Simulation summary

We ran PET-OMAD-S (machine-learned potential) on LiLaAg2 (space group P4/mmm) (+1.6% uniaxial strain along [110]) and found that its volume is 23.0 Å³ per atom.
We ran GGA-PBE on Fe2 Hf1 Si2 (space group Pbcm) (biaxial ε∥ = -3%, (100) plane) and found that its volume is 12.6 Å³ per atom.
When bcc Mg is calculated with r2SCAN+D3(BJ), the volume is 22.0 Å³ per atom. Measurements on Mg (P63/mmc) find a volume of 23.24 Å³/atom (diffraction).
When Cu2ScAlO4 (space group C2/m) is calculated with GGA-PBEsol, the volume is 11.3 Å³ per atom.
We ran GGA-PBEsol on cubic AlF₃ (uniaxial strain ε = -1.5% along [001]) and found that its volume is 11.6 Å³ per atom. Measurements on unstrained AlF3 (R-3c) find a volume of 10.92 Å³/atom (diffraction).
We ran PET-OMat-S (machine-learned potential) on Al4 As1 P1 Sb2 (space group Pm) and found that its volume is 25.9 Å³ per atom.
When Mo1 N2 V1 (space group P4/mmm) (at a pressure of 2.5 GPa) is calculated with GGA-PBEsol, the volume is 9.2 Å³ per atom.
We ran GGA-PBE on Mg4 S1 Te3 (space group P-4m2) (biaxial ε∥ = +1.5%, (001) plane) and found that its volume is 31.4 Å³ per atom.
When α-Li₃N (uniaxial strain ε = -0.5% along [0001]) is calculated with PET-MAD-S 1.6 (machine-learned potential), the volume is 10.8 Å³ per atom. Measurements on unstrained Li3N (P6/mmm) find a volume of 11.36 Å³/atom (diffraction).
When Fe1 Li1 P1 (space group P4/nmm) (uniaxial strain ε = -1.5% along [001]) is calculated with PET-MAD-S 1.6 (machine-learned potential), the volume is 13.0 Å³ per atom.
We ran PET-OMat-S (machine-learned potential) on Fe3C2Ge (space group P63/mmc) and found that its volume is 9.8 Å³ per atom.
We ran CHGNet 0.3.0 (machine-learned potential) on delta′-LiAl₃ (uniaxial strain ε = +1.5% along [111]) and found that its volume is 16.4 Å³ per atom.
When Hf1 I8 Sn1 (space group P2) is calculated with PET-MAD-S 1.6+D3(BJ) (machine-learned potential), the volume is 39.9 Å³ per atom.
When C2 Hf1 N2 Ti3 (space group Pmm2) (uniaxial strain ε = +3% along [010]) is calculated with GGA-PBEsol, the volume is 10.4 Å³ per atom.
We ran GGA-PBEsol on Al6 Ba1 Eu1 Ru4 (space group P6/mmm) and found that its volume is 18.1 Å³ per atom.
We ran PET-MAD-S 1.6 (machine-learned potential) on 10H-SiC (space group P3m1) and found that its volume is 10.4 Å³ per atom. Measurements on it find a volume of 10.34 Å³/atom (diffraction).
We ran GGA-PBEsol on rhombohedral GeSe (space group R3m) and found that its volume is 21.8 Å³ per atom. When GeSe (Pnma) is measured, the volume is 22.57 Å³/atom (diffraction).
When Co1 Mn1 Ni2 (space group Pmmm) (uniaxial strain ε = -0.75% along [010]) is calculated with GGA-PBE, the volume is 11.4 Å³ per atom.
When Ba4 O15 Pb1 Ti5 (space group P4/mmm) is calculated with r2SCAN meta-GGA, the volume is 12.7 Å³ per atom.
We ran MACE-MPA-0 (machine-learned potential) on Al1 Ga1 Ni6 (space group P4/mmm) (at a pressure of 1.5 GPa) and found that its volume is 11.3 Å³ per atom.
When 1T-PtSe₂ (space group P-3m1) (uniaxial strain ε = +1.2% along [1-100]) is calculated with PBE+D3(BJ), the volume is 19.8 Å³ per atom. In the lab, unstrained PtSe2 (P-3m1) shows a volume of 20.18 Å³/atom (diffraction).
We ran PBEsol+U on chalcopyrite CuGaSe₂ (at a pressure of 1 GPa) and found that its volume is 21.2 Å³ per atom. Measurements on CuGaSe2 (I-42d) at ambient pressure find a volume of 21.76 Å³/atom (293 K, diffraction).
When Ge7 Si3 (space group R3m) (biaxial ε∥ = -0.5%, (11-20) plane) is calculated with GFN1-xTB (tight binding), the volume is 23.5 Å³ per atom.
We ran MACE-MPA-0+D3(BJ) (machine-learned potential) on Cu1 Lu1 O2 (space group R-3m) (at a pressure of 1.5 GPa) and found that its volume is 14.2 Å³ per atom.